Calculated properties

monoclinic AuCsBr2 [C2/c, No. 15] was studied in r2SCAN+rVV10, where its heat of formation equals -1.10 eV per atom.

Within r2SCAN meta-GGA, the sodium nickel sulfide Na<sub>2</sub>NiS<sub>2</sub> [Ibam] is found to have a computed direct band gap of 0.49 eV.

the manganese iron selenide Mn<sub>3</sub>FeSe<sub>5</sub> [P1] was studied in r2SCAN meta-GGA, where its mean atomic volume equals 24.9 A^3/atom.

intermetallic Ti<sub>2</sub>ReFe [Fm-3m] was studied in r2SCAN meta-GGA, where its largest local moment equals 1.60 Bohr magnetons, its magnetization equals 0.13 T, its abs(P(E<sub>F</sub>)) equals 41 % and its energy of the lowest non-ferromagnetic order relative to the ferromagnetic state equals 64.8 meV per magnetic atom.

Within r2SCAN+rVV10, GeSiH2Cl6 [Cm] is found to have a total magnetic moment per atom of 0.00 μB/atom.

Within r2SCAN meta-GGA, the lutetium nickel silicide LuNiSi<sub>2</sub> [Cmcm] is found to have a mass density of 7.81 g/cm³, an E<sub>compound</sub> − E<sub>competing</sub> phases of -36 meV/atom, an E<sub>coh</sub> per atom of 5.39 eV per atom and a total DOS at the Fermi energy of 0.32 per eV per atom.

Within DFT (PBE), Ca2SmPbN [P4/mmm] is found to have a mass density of 6.28 g/cm³ and a total DOS at the Fermi energy of 0.05 per eV per atom.

Al2CrSe4 [P42/mnm] was studied in HSE06 hybrid DFT, where its computed E<sub>gap</sub> equals 2.83 eV.

Within r2SCAN meta-GGA, the rubidium nickel chromium fluoride RbNiCrF<sub>6</sub> [F-43m] is found to have a largest local moment of 2.45 Bohr magnetons, a magnetization of 0.47 T and an energy of the lowest non-ferromagnetic order relative to the ferromagnetic state of 14.5 meV per magnetic atom.

intermetallic HoAu<sub>3</sub> [Pm-3m] was studied in DFT (PBE), where its compression modulus equals 102 GPa.

AgGaP<sub>2</sub>S<sub>6</sub> [P-31c] was studied in GW (G0W0@r2SCAN), where its computed E<sub>gap</sub> equals 2.11 eV.

MgPt(CN)6 [Fm-3m] was studied in r2SCAN+rVV10, where its mean atomic volume equals 21.3 A^3/atom.

Within r2SCAN+U, Co<sub>2</sub>FeSb<sub>3</sub>O<sub>12</sub> [P2<sub>1</sub>/c] is found to have a total magnetic moment per atom of 0.00 μB/atom.

Within r2SCAN meta-GGA, intermetallic CaMgSn [F-43m] is found to have a mass density of 3.57 g/cm³, an E<sub>compound</sub> − E<sub>competing</sub> phases of 285 meV/atom, an E<sub>coh</sub> per atom of 2.72 eV per atom and a total DOS at the Fermi energy of 0.08 per eV per atom.

Ni3Ti-type HfPd<sub>3</sub> was studied in DFT (PBE), where its mean atomic volume equals 16.2 A^3/atom. Experiment gives it a volume of 15.57 Å³/atom (diffraction).

the lithium vanadium oxide LiV<sub>3</sub>O<sub>4</sub> [Pm-3m] was studied in r2SCAN+U, where its mass density equals 5.00 g/cm³ and its total DOS at the Fermi energy equals 0.43 per eV per atom.

Within r2SCAN meta-GGA, the yttrium cobalt boride YCoB<sub>4</sub> [Cmmm] is found to have an elastic shear modulus of 173.8 GPa and an E-modulus of 401 GPa.

Within DFT (PBE), the silver fluoride AgF<sub>4</sub> [Cmce] is found to have a total magnetic moment per atom of 0.04 μB/atom.

PuVO3 [Pnma] was studied in r2SCAN+U (remark: the magnetic order is undecided), where its largest local moment equals 4.35 Bohr magnetons, its magnetization equals 0.00 T and its energy of the lowest non-ferromagnetic order relative to the ferromagnetic state equals -7 meV per magnetic atom.

ZnReF6 [R-3] was studied in r2SCAN meta-GGA, where its computed direct band gap equals 2.57 eV.

Within r2SCAN meta-GGA, La3AuO6 [P2/m] is found to have a total magnetic moment per atom of 0.00 μB/atom.

the zinc manganese iron oxide ZnMn<sub>4</sub>Fe<sub>2</sub>O<sub>7</sub> [C2/m] was studied in r2SCAN+U, where its total magnetic moment per atom equals 0.00 μB/atom.

Within r2SCAN meta-GGA, intermetallic LaRuIn<sub>5</sub> [P4/mmm] is found to have a total magnetic moment per atom of 0.00 μB/atom.

Within r2SCAN meta-GGA, the scandium mercury nitride Sc<sub>3</sub>HgN [Pm-3m] is found to have a mass density of 6.70 g/cm³, an E<sub>coh</sub> per atom of 4.71 eV per atom and a total DOS at the Fermi energy of 0.16 per eV per atom.

Within r2SCAN+U, the manganese chromium vanadium oxide MnCr<sub>2</sub>VO<sub>8</sub> [Imm2] is found to have a mass density of 4.89 g/cm³, an E<sub>compound</sub> − E<sub>competing</sub> phases of 32 meV/atom and a total DOS at the Fermi energy of 0.11 per eV per atom.

Within r2SCAN meta-GGA, the uranium cobalt boride U<sub>6</sub>Co<sub>9</sub>B<sub>4</sub> [P6/mmm] is found to have a mean atomic volume of 12.7 A^3/atom.

K<sub>3</sub>Si<sub>2</sub>F<sub>11</sub> [I4/mmm] was studied in DFT (PBE), where its mean atomic volume equals 15.7 A^3/atom.

tetragonal ThBa2F8 [I4/mmm, No. 139] was studied in r2SCAN meta-GGA, where its mean atomic volume equals 20.6 A^3/atom.

the strontium aluminum sulfide SrAl<sub>2</sub>S<sub>4</sub> [Fdd2] was studied in r2SCAN meta-GGA, where its mass density equals 2.71 g/cm³, its E<sub>compound</sub> − E<sub>competing</sub> phases equals 42 meV/atom and its E<sub>coh</sub> per atom equals 4.63 eV per atom.

CoCrO(PO4) [P4122] was studied in r2SCAN+U, where its largest altermagnetic splitting between spin-up and spin-down bands equals 0.33 eV, its mean altermagnetic spin-splitting energy ⟨ΔE⟩ equals 0.070 eV and its energy by which the lowest altermagnetic ordering is favored over its best non-AM competitor equals 5.5 meV per magnetic atom.

CuAlTe2 [I-42d] was studied in HSE06 with spin-orbit coupling, where its computed E<sub>gap</sub> equals 2.05 eV. Experiment gives it a band gap of 2.06 eV (chalcopyrite, 300 K).

SrCoGe2O6 [R-3] was studied in r2SCAN+U, where its computed E<sub>gap</sub> equals 2.93 eV.